{"formula": "rhombohedral Sb2Se3", "sg": "R-3m", "xc": "PBE+D3(BJ)", "volume per atom [Å3/atom]": 26.2, "lab value": "Sb2Se3 (Pnma): volume 27.09 Å³/atom (diffraction)"}